Compound; Symmetry; System; experiment; Functional; Remark; Result
CrSnS3; R3c; -; -; r2SCAN; -; "volumetric mass density 4.45 g/cc; ΔE vs. competing phases 125 meV per atom; crystal binding energy relative to isolated atoms 3.75 eV atom⁻¹; density of states at the Fermi energy 0.54 per eV per atom"
HgBeSe2; P42/m; -; -; r2SCAN+rVV10; -; "volumetric mass density 5.68 g/cc; ΔE vs. competing phases 112 meV per atom; crystal binding energy relative to isolated atoms 2.99 eV atom⁻¹"
Si2Se3; P6122; -; -; r2SCAN+rVV10; -; magnetization M 0.00 μB per atom
MnMoO(PO4); C2/c; -; -; a test of r2SCAN's magnetic order (no splitting calculated); not an altermagnet; average altermagnetic spin splitting (HSE06) 0.000 eV
Zn2RhO4; Imma; no spin; -; r2SCAN; -; cell volume per atom 10.8 Å³ per atom
Sc2MoMn6; I41/amd; -; -; r2SCAN; -; "largest local moment 3.35 Bohr magnetons; magnetization 0.00 T; magnitude of the spin polarization at the Fermi level 0.00 %"
GeV2S7; P1; -; -; r2SCAN+rVV10; -; cell volume per atom 20.5 Å³ per atom
SrGe2O4; P21/c; -; -; r2SCAN; -; cell volume per atom 16.1 Å³ per atom
(02-21) MoFe2Ru3 surface; R-3m; -; -; r2SCAN; -; γ_surf 2.65 J m⁻²
Ni2Fe6O9(TeO3)2; R32; -; -; r2SCAN+U+rVV10; -; bulk elastic modulus 72 GPa
(14-50) Ba6SrBr14 surface; R-3; -; -; r2SCAN; -; γ_surf 0.24 J m⁻²
CoGaNbS4; Pm; -; -; r2SCAN+rVV10; -; formation enthalpy -0.91 eV atom⁻¹
K4PbO3(O2); P-1; -; -; r2SCAN; -; bulk elastic modulus 33 GPa
Y3VPd12; Im-3m; -; -; r2SCAN; -; theoretical electronic band gap 0.00 eV
CO2; R-3m; -; CO2 (Pa-3): volume 14.82 Å³/atom (150 K, diffraction); r2SCAN+rVV10; -; cell volume per atom 13.6 Å³ per atom
Ni2Fe10O15(SeO3)2; R-3c; -; -; r2SCAN+U+rVV10; -; "largest local moment 3.90 Bohr magnetons; magnetization 0.00 T; energetic preference for ferromagnetism over the lowest-lying alternative ordering -220 meV per magnetic atom"